{"compound": "CHF₃ on CH₃-passivated amorphous SiO₂ with 4.1 Si-bound CH₃ groups per square nanometre", "system": "molecularly adsorbed at 0.69 per nm²", "method": "rev-vdW-DF2//r²SCAN+rVV10", "remark": "not checked against measurements; one small patch, and a learned potential made the glass", "adsorbate binding energy E_b (more negative = stronger binding) [eV]": -0.37}
{"compound": "Si-for-Al substitution at the coincidence-site-lattice interface of RhAl(110) with O-terminated α-quartz SiO₂(0001)", "system": "1 solute per 1.25 nm², 10:6 surface unit cell match, twist angle 0°, SiO₂ strain 0.9% and -1.1%", "method": "RPBE", "remark": "not checked against measurements; an idealized interface, with no sites tried inside the SiO2; the partner has distorted", "segregation energy at the most stable site, relative to a substitutional site in bulk RhAl (negative = favorable segregation) [eV]": -0.75}
{"compound": "AlSb (aluminum antimonide)", "space_group": "F4̄3m, no. 216", "system": "Mn_Al", "method": "r²SCAN+rVV10 with HSE06 band edges", "remark": "spin-orbit coupling matters here, and is left out; less sure for a partly filled d or f shell; this method missed its lab check", "acceptor level (0/-) above E_v [eV]": 0.24, "acceptor level (0/-) below E_c [eV]": 1.52}
{"compound": "cubic scandium oxide", "system": "Pᵢ, optimal growth conditions for doping, P at 0 eV on a chemical-potential scale where the pure element is 0", "method": "r²SCAN with HSE06 band edges", "remark": "a lower state may be missing; an unsure finite-size correction; not checked against measurements", "defect formation energy ΔH_D,q (q = +5, E_F = E_V) [eV]": -9.53, "defect formation energy ΔH_D,q (q = +4, E_F = E_V) [eV]": -6.60, "defect formation energy ΔH_D,q (q = +3, E_F = E_V) [eV]": -5.06, "formation energy with the Fermi level at midgap [eV]": 3.48}
{"compound": "amorphous oxide with a metal composition of In:Ga:Zn = 4:1:1", "system": "O vacancy (charge +1; the missing O was bonded to 1 In, 1 Ga and 2 Zn; nearest metals Ga at 1.7 Å, Zn at 2.3 Å, In at 2.4 Å, Zn at 2.5 Å and Zn at 3.3 Å)", "method": "DFT (r2SCAN)", "remark": "not checked against measurements; a learned potential made the glass; it may ionize in a larger cell; this form is never the stable one in HSE06", "standard deviation of the full EPR spectrum due to In, Ga and H hyperfine splittings [mT]": 70.6, "RMS field spread σ_B of the whole In, Ga and H EPR hyperfine pattern about its center of gravity (largest single-nucleus contribution excluded) [mT]": 47.6, "participation ratio (PR) of the spin density as a fraction of a roughly 170-atom cell": 0.054}
{"compound": "K₂Au₃", "space_group": "Immm, no. 71", "system": "c > b > a", "experimental value": "a = 4.875, b = 5.454, c = 10.004 Å (single crystal, 291 K, single-crystal X-ray diffraction, on the paper's own axes)", "method": "DFT (r2SCAN)", "a-axis lattice constant [Å]": 4.912, "b-axis length [Å]": 5.493, "cell parameter along the c axis [Å]": 10.004}
{"compound": "diamond-cubic germanium", "space_group": "Fd3̄m, no. 227", "system": "(Hᵢ + B_Ge) complex, energetically preferred configuration in each charge state", "method": "DFT (r2SCAN)", "lowest principal elastic dipole moment at charge 0 (positive sign: defect expands the lattice) [eV]": -6.2, "P_2 (q = 0), elastic dipole tensor eigenvalue with P_1 ≤ P_2 ≤ P_3 (positive for expansion) [eV]": -6.2, "maximum eigenvalue of the elastic dipole tensor P_ij for q = 0 (positive = expansive) [eV]": -0.8}
{"compound": "gas-phase reaction MgMeCl → MgCl + Me", "method": "ωB97M(2)//PBE0-D3(BJ)", "remark": "not checked against measurements", "ΔH_diss(298 K) of the bond [kJ/mol]": 262.5}
{"compound": "loss of one H atom from adsorbed MoH₂ to the Mo(111) surface, leaving MoH* and H*", "method": "harmonic transition-state theory on rev-vdW-DF2", "remark": "this method missed its lab check on barriers", "log10(k_1/s⁻¹), forward step, T = 200 °C": 10.2, "log10(k_1/s⁻¹), forward step, T = 300 °C": 10.7, "log10(k_1/s⁻¹), forward step, T = 400 °C": 11.1, "log10 of the reverse rate constant in s⁻¹ at 300 °C, per site at unit coverages": 11.6}
{"compound": "a-InGaZnO₄ cooled at a rate of 270 × 10¹² K/s", "system": "Zn atom (bonded to 4 O at 1.94 to 2.02 Å), quenched sample no. 3, free of defects", "method": "r²SCAN with semicore states", "remark": "such values missed their lab check; a learned potential made the glass", "⁶⁷Zn quadrupolar coupling constant C_Q [MHz]": -7.8}
{"compound": "polar orthorhombic (Pca21) ZrO2 with Mg on 6.25% of the cation sites and compensating vacancies on 3.12% of the O sites", "system": "stress-free, one quasi-random Zr30Mg2O62 cell", "method": "r²SCAN+rVV10", "remark": "not checked against measurements", "Hill bulk modulus, B_H [GPa]": 197, "Hill shear modulus, G_H [GPa]": 87}
{"compound": "the reaction CH2CH(O)CHC* + O* → CHCH(O)CHC* + OH* on Ir(111)", "method": "optB88-vdW//rev-vdW-DF2", "remark": "not checked against measurements", "ΔE_rxn (species adsorbed separately) [eV]": 0.70}
{"compound": "the aqueous equilibrium [Fe(CH3N5)(OH)(H2O)4]²⁺ ⇌ [Fe(CH3N5)(OH)2(H2O)3]⁺ + H⁺", "system": "ligand, in any protonation state: 5-aminotetrazolate", "method": "PBE0-D3(BJ)/SMD//B3LYP-D4 with 12 explicit outer waters", "remark": "the same calculation in ωB97M-V/SMD missed its lab check; the method's mean absolute error on like measurements is 2.2 log units", "pKa (25 °C)": 3.4}
{"compound": "monoclinic hafnium oxide", "space_group": "P2₁/c, no. 14", "system": "Se_O, energetically preferred configuration in each charge state", "method": "hybrid DFT (HSE06)", "remark": "the supercell may bias an open shell's anisotropy; not checked against measurements", "ε(0/-1) − E_VBM at ΔV/V = -1.5% (hydrostatic) [eV]": 5.562, "ε(0/-1) − E_VBM at ΔV/V = +1.5% (hydrostatic) [eV]": 5.464, "ε(0/-1) − E_VBM at -2% biaxial (001) strain [eV]": 5.583, "ε(0/-1) − E_VBM at +2% biaxial (001) strain [eV]": 5.460, "thermodynamic transition level ε(0/-1) relative to the valence band maximum, uniaxial stress along [100] giving -1% strain [eV]": 5.562, "thermodynamic transition level ε(0/-1) relative to the valence band maximum, uniaxial stress along [100] giving +1% strain [eV]": 5.451}
{"compound": "Al(C₂H₅) adsorbate on the Al/Ir-terminated IrAl(110) facet", "method": "rev-vdW-DF2", "minimum adsorbate–surface Al–Ir distance [Å]": 2.47, "shortest adsorbate-surface Al-Al bond length [Å]": 2.90, "aluminum–carbon bond length in the adsorbate [Å]": 1.96, "carbon–hydrogen bond length in the adsorbate [Å]": 1.10, "internal C-C bond length of the adsorbate [Å]": 1.54}
{"compound": "NH₂ adspecies on the Si termination of tetragonal WSi₂(112)", "method": "rev-vdW-DF2", "Bader net charge Q_ads [e]": -0.74, "Δφ on adsorption at 1.24 nm² per adsorbate [eV]": -0.34, "ω_max of the adsorbate (harmonic) [1/cm]": 3561}